{"formula": "t-hafnium oxide", "case": "-1.5% biaxial strain in the (110) plane", "xc": "DFT (PBE)", "static dielectric constant": 77.4, "measured": "unstrained HfO2 (phase not stated): static permittivity = 21 (approximate value)"}
{"formula": "GaAlAsSb", "sg": "R3m", "case": "+3% biaxial strain in the (0001) plane, other dimensions held", "xc": "DFT (PBEsol)", "mean distance to the nearest neighbour [Å]": 2.551, "shortest distance from Al to its first shell of neighbours [Å]": 2.583, "longest distance from Al to its first shell of neighbours [Å]": 2.696}
{"formula": "TiPtTe4", "sg": "P2/m", "xc": "DFT-LDA", "formation energy [eV per atom]": -0.41}
{"formula": "Sc2NbVAl4Sb4", "sg": "C222", "xc": "LAK", "density of states within about 0.4 eV of the Fermi level [states/eV per atom]": 0.464}
{"formula": "LiH2OCl", "sg": "Cmcm", "xc": "PBEsol+D3", "remark": "doubtful", "hole mass (harmonic mean over directions) [m_e]": 1.341}
{"formula": "3R-molybdenum disulfide", "sg": "R3m", "case": "-2% biaxial strain in the (0001) plane", "xc": "PBE+D3(BJ)", "energy relative to the unstrained cell [meV/atom]": 13.07, "mean in-plane stress, positive in tension [GPa]": -6.068}
{"formula": "In2GaAlN4", "sg": "P1", "case": "P1 order with 67% unlike pairs", "xc": "DFT (PBEsol)", "density [g/cm³]": 6.039, "mean distance to the nearest neighbour [Å]": 1.963, "lattice constant a [Å]": 6.651, "lattice constant b [Å]": 7.477, "lattice constant c [Å]": 7.480}
{"formula": "CdSe", "case": "sheet", "xc": "DFT (PBEsol)", "mean distance to the nearest neighbour [Å]": 2.729, "height between the outermost atoms [Å]": 3.237, "lattice constant a [Å]": 3.863, "mean distance from the Cd site to its 3 nearest neighbours [Å]": 2.762}
{"formula": "GaSe (gallium selenide)", "case": "sheet", "xc": "MS2", "calculated smallest direct gap [eV]": 2.598}
{"formula": "ZrSnS4", "sg": "P-3m1", "case": "on the lattice of ZrSnSe4", "xc": "DFT-LDA", "calculated smallest direct gap [eV]": 1.452}
{"formula": "In5Ga3", "sg": "C2/m", "xc": "DFT (PBEsol)", "volume [Å³ per atom]": 22.9}
{"formula": "hexagonal diamond silicon", "sg": "P63/mmc", "case": "+0.8% uniaxial strain along [0001]", "xc": "rSCAN", "calculated band gap [eV]": 0.65, "measured": "unstrained Si (4-layer polytype, P63/mmc): band gap = 1.2 eV (optical transmission)"}
{"formula": "ZrSiO4 (zirconium silicate)", "sg": "Cmmm", "xc": "DFT (PBEsol)", "bulk modulus [GPa]": 248, "measured": "ZrSiO4 (zircon, tetragonal, I41/amd): bulk modulus = 230 GPa (earlier measurement)"}
{"formula": "TiO2", "sg": "P42/nmc", "case": "on the lattice of ZrO2", "xc": "PET-OMat-S+D3(BJ) (machine-learned potential)", "remark": "without LO-TO splitting", "highest zone-center phonon [cm⁻¹]": 554, "measured": "unstrained TiO2 (rutile, P42/mnm): highest zone-centre phonon = 826 cm⁻¹ (B2g, highest Raman-active mode)"}
{"formula": "AgInB4C4", "sg": "P2/m", "xc": "PET-MAD-S 1.6 (machine-learned potential)", "shear modulus (Hill average) [GPa]": 58.88, "Young's modulus (Hill average) [GPa]": 154.8}
{"formula": "CaPbRu2O6", "sg": "Imm2", "xc": "DFT (PBE)", "magnetic moment [μB per atom]": 0.32}
{"formula": "SnGe2SiO8", "sg": "Cmm2", "xc": "DFT (PBE)", "remark": "without LO-TO splitting", "highest zone-center phonon [cm⁻¹]": 805}
{"formula": "Cs5Fe2MnO6", "sg": "I-42d", "xc": "PBE+U", "lattice constant a [Å]": 8.976, "lattice constant c [Å]": 16.47}
{"formula": "KNbO3", "sg": "Pm-3m", "case": "+2.25% biaxial strain in the (001) plane", "xc": "DFT (PBE)", "volume [Å³ per atom]": 13.6, "measured": "unstrained KNbO3 (P4mm): volume = 12.98 Å³/atom (diffraction)"}
{"formula": "KCa4AsO3", "sg": "P-6m2", "xc": "r2SCAN meta-GGA", "lattice constant a [Å]": 7.402, "lattice constant c [Å]": 4.548, "density [g/cm³]": 2.480, "mean distance to the nearest neighbour [Å]": 2.376}
{"formula": "ZrSi5N8", "sg": "I-4", "xc": "HSE06@PBE", "calculated band gap [eV]": 4.74}
{"formula": "Re2FeCu", "sg": "Pmm2", "case": "-1.2% uniaxial strain along [001]", "xc": "vdW-DF-cx", "density of states within about 0.2 eV of the Fermi level [states/eV per atom]": 0.779, "mean Fermi velocity [10⁵ m/s]": 3.688, "spin polarisation near the Fermi level [%]": -7.22, "largest spin moment on one atom [μB]": 1.607}
{"formula": "CdTe (cadmium telluride)", "xc": "DFT (PBE)", "shear modulus (Hill average) [GPa]": 13.81, "Young's modulus (Hill average) [GPa]": 36.73, "elastic constant C11 [GPa]": 47.14, "elastic constant C12 [GPa]": 30.24, "elastic constant C44 [GPa]": 19.21, "measured": "shear modulus = 14.2 GPa, Young's modulus = 37.3 GPa, C11 = 53.5 GPa (300 K), C12 = 36.8 GPa (298 K), C44 = 20.4 GPa (cubic)"}
{"formula": "Cd2MgS2Se", "sg": "P3m1", "xc": "DFT-LDA", "remark": "doubtful: it includes the strain energy of another functional's geometry", "formation energy [eV per atom]": -0.88}